Ga3PAs2 (P3m1), at the lattice parameters of In3PAs2 by GGA-PBE (remark: doubtful) => second-order elastic constant C13 -3.42 GPa, second-order elastic constant C33 58.69 GPa, second-order elastic constant C44 25.45 GPa
Hg2SSe (P3m1) by PET-OMat-S (machine-learned potential) => second-order elastic constant C44 13.37 GPa, Poisson's ratio from the Hill-averaged bulk and shear moduli 0.341, aggregate compressional wave velocity VP 2.953 km s⁻¹, polycrystalline transverse sound velocity 1.450 km s⁻¹, elastic Debye temperature θD 158.0 K
ScIn5N6 (P31m) by GFN1-xTB (tight binding) => lowest zone-centre optic mode frequency (negative when imaginary) 72.11 cm^-1
KBiO2 (R-3m), at 2.5 GPa by PBE+D3 (remark: doubtful) => directionally averaged hole effective mass (harmonic mean) 2.232 m_e
beta-tin elemental silicon (I41/amd) by r²SCAN => volume 15.2 Å^3/atom [observed: Si (Fd-3m): volume = 20.02 Å³/atom (diffraction)]
thallium indium sulfide-II, shear strain of +2.25% between the [0001] and [11-20] directions by HSE06@PBE => calculated minimum vertical band gap 1.644 eV [observed: unstrained TlInS2 (monoclinic layered, C2/c): smallest direct gap = 2.28 eV (300 K, optical measurements)]
VZrS2Se2 (P3m1), on the lattice of HfZrS2Se2 by PBE+D3(BJ) => nearest-neighbor distance averaged over all atoms 2.540 Å, average of the 6 shortest interatomic distances from the V site 2.510 Å
TaIrTe4 (Pmn21), +1% biaxial strain in the (001) plane by r2SCAN+D3(BJ) => ΔE vs. the undeformed cell 1.650 meV atom⁻¹, average of the two in-plane principal stresses (tension taken as positive) 0.655 GPa
ordered Sn0.5Ge0.5Te (Pm) by GGA-PBE => volume 31.2 Å^3/atom
zinc silicon nitride (R-3m) by PBE+D3 => directionally averaged hole effective mass (harmonic mean) 0.673 m_e, Voigt–Reuss–Hill shear modulus 122.2 GPa, VRH-averaged elastic modulus E 313.5 GPa, second-order elastic constant C11 532.8 GPa, second-order elastic constant C12 127.5 GPa
boron antimonide, two-dimensional (2D) nanosheet, +1% in-plane biaxial strain by r²SCAN (remark: without LO-TO splitting) => highest optical phonon frequency at Γ 696 cm^-1
Ta4Ge3C (P-43m) by LDA => near-Fermi-level density of states (DOS, window half-width ≈ 0.2 eV) 0.565 states/eV per atom
rock-salt SnS (Fm-3m) by GGA-PBEsol => cell parameter a 5.731 Å, density ρ 5.320 g/cc, nearest-neighbor distance averaged over all atoms 2.866 Å, distance from sulfur to the closest atom in its first coordination shell 2.866 Å, maximum distance from S to its first-shell neighbors 2.866 Å [observed: a = 5.8 Å (diffraction); SnS (Pnma): density = 5.08 g/cm³ (288 to 298 K)]
rock-salt hafnium(III) nitride, +2.4% (001) biaxial strain by PET-OMat-S (machine-learned potential) => ΔE vs. the undeformed cell 22.34 meV atom⁻¹, average of the two in-plane principal stresses (tension taken as positive) 12.07 GPa
Sr2CaMoO6 (Fm-3m), at 3 GPa by GGA-PBE => cell parameter a 8.257 Å, density ρ 4.806 g/cc, nearest-neighbor distance averaged over all atoms 2.146 Å, distance from oxygen to the closest atom in its first coordination shell 1.914 Å, maximum distance from O to its first-shell neighbors 1.914 Å, relative change in volume ΔV/V0 -2.428 %
ordered Sn0.5Si0.5O2 (Cmmm), -0.5% (010) biaxial strain by GW (G₀W₀@LDA) => calculated energy band gap 4.44 eV